Calculations on a (0001) surface slab of PdRh (t$_{film}$ ≈ 9 Å, surface ∥ parent {0001}_hex) with DFT (PBEsol) yield a calculated band gap of 0.00 eV.
Calculations on the neutral O interstitial (O$_\text{i}$) in ordered Hf$_{2.5}$Ti$_{2.5}$Ge$_3$ (Amm2) (supercell size: 32 atoms) with DFT (PBEsol) yield a density of states within about 0.4 eV of the Fermi level of 0.563 states/eV per atom.
With r2SCAN meta-GGA, we obtain for the (10-10) surface of SrRuGe3 (P63/mmc) (10.6 Å film) a density of states within about 0.2 eV of the Fermi level of 0.612 states/eV per atom.
Calculations on Ga$_4$La$_9$ (I4/m) with SevenNet-l3i5 (machine-learned potential) yield a volume of 31.1 Å³ per atom.
With vdW-DF3-opt2, we obtain for neutral Al on the Ga site (AlGa) in Al$_2$GaN$_3$ (P4/nmm) (supercell size: 48 atoms) a calculated widest gap near the Fermi level of 2.279 eV and a calculated gap between filled and empty levels of 2.279 eV. When Al2GaN3 (alloy, P63mc) is measured, the band gap is 4.87 eV (film, optical transmittance and reflectance).
Calculations on V$_5$TaSi$_2$ (P-4m2) with DFT (PBEsol) yield a density of states within about 0.4 eV of the Fermi level of 1.201 states/eV per atom, a shear modulus (Hill average) of 63.45 GPa, a Young's modulus (Hill average) of 172.7 GPa, a highest zone-centre vibration of the computed cell of 356.6 cm⁻¹, an energy of mixing from V3Si and Ta3Si in the Pm-3n structure of 32.53 meV/atom and a Poisson's ratio (Hill average) of 0.360.
With TM, we obtain for ordered Hf$_{0.375}$Zr$_{0.5}$Ti$_{0.125}$N (Cm) a density of states within about 0.4 eV of the Fermi level of 0.340 states/eV per atom.
Calculations on Sc3InGa4O12 (C2/m) with HSE06 hybrid DFT yield a density of 5.383 g/cm³, a mean distance to the nearest neighbour of 1.971 Å, a lattice constant a of 24.34 Å, a lattice constant b of 3.291 Å, a lattice constant c of 5.708 Å and a β of the conventional cell of 103.5 °.
Calculations on Fe$_5$Cr$_2$ (I4/mmm) with MEAM (force field) (remark: without LO-TO splitting) yield a top optical phonon of 288 cm⁻¹.
Calculations on Y on the Ba site (YBa) (14-fold site) in Al$_5$InSrBa$_4$ (P-6m2) (1/12 substitution) with optB88-vdW yield a density of states within about 0.4 eV of the Fermi level of 0.643 states/eV per atom.
Calculations on the (10-10) surface plane of CaAs (P-62m) (4.5 Å thick) with HSE06 hybrid DFT yield a calculated band gap of 0.65 eV.
Calculations on neutral Se on the Hg site (SeHg) in Ga$_2$HgSe$_3$Te (P1) (35-atom supercell, elemental reference states) with HSE06 hybrid DFT yield a defect formation energy of 1.93 eV.